Q: What does r2SCAN give for Ge3Si (space group P21/m) (ε_biax = +2% in the (001) plane, all other strains zero)?
A: The ΔE vs. the undeformed cell is 10.28 meV per atom and the ⟨σ∥⟩ (tension positive) is 3.740 GPa.

Q: What does r2SCAN give for Ca2Hf7O16 (space group R-3)?
A: The cell length a is 6.304 Å, the c is 26.29 Å, the ρ is 8.733 g/cm^3 and the mean nearest-neighbour distance is 2.086 Å.
Measurements on Ca2Hf7O16 (R-3) find a = 6.329, c = 26.396 Å (diffraction) and a density of 8.346 g/cm³ (powder).